{"compound": "trigonal CuNi2Co3", "space_group": "P-3m1, #164", "method": "LAK", "DOS near EF (about ±0.4 eV) [states/eV per atom]": 0.819, "spin polarization near the Fermi level [%]": -69.05, "maximum spin magnetic moment on a single atom [μ_B]": 2.002}
{"compound": "hexagonal Al6ThLu", "space_group": "P-6m2, #187", "system": "neutral Lu(Al) defect (12-fold site), supercell size: 24 atoms", "method": "r2SCAN+SOC", "DOS near EF (about ±0.4 eV) [states/eV per atom]": 0.374}
{"compound": "beta-manganese(IV) oxide", "space_group": "P4_2/mnm, #136", "system": "Sn(Mn) defect, 1 in every 8 substituted", "method": "DFT (r2SCAN)", "DOS near EF (about ±0.4 eV) [states/eV per atom]": 0.024, "spin polarization near the Fermi level [%]": 14.37, "total magnetization of the cell [μ_B]": 3, "maximum spin magnetic moment on a single atom [μ_B]": 2.445}
{"compound": "tetragonal Ni3PtCo3Fe", "space_group": "P-4m2, #115", "system": "Al(Co) defect (next to 4 Co, 4 Ni and 4 Pt), 1 in every 12 substituted", "method": "DFT (LDA)", "DOS near EF (about ±0.4 eV) [states/eV per atom]": 1.152, "spin polarization near the Fermi level [%]": -47.46, "total magnetization of the cell [μ_B]": 35.93, "maximum spin magnetic moment on a single atom [μ_B]": 2.566}
{"compound": "Co2NiSi6", "space_group": "P-3m1", "method": "DFT-PBEsol", "DOS near EF (about ±0.4 eV) [states/eV per atom]": 0.246}
{"compound": "rhombohedral Cu4SrAs2", "space_group": "R-3m, #166", "system": "Y(Sr) defect, 1 in every 4 substituted", "method": "DFT (r2SCAN)", "DOS near EF (about ±0.4 eV) [states/eV per atom]": 0.200}
{"compound": "L21 AlFeCo2", "method": "DFT-PBE", "DOS near EF (about ±0.4 eV) [states/eV per atom]": 0.413, "maximum spin magnetic moment on a single atom [μ_B]": 2.745, "experiment": "CoFe0.5Al0.5 (Pm-3m): ordered moment 2.68 μB (film, 10 nm, for Fe, 300 K, XMCD sum rules)"}
{"compound": "In2Ga4AsSb5", "space_group": "Pm", "system": "neutral Ga vacancy (site 2 of 4), 24-atom cell", "method": "DFT (r2SCAN)", "DOS near EF (about ±0.4 eV) [states/eV per atom]": 0.302}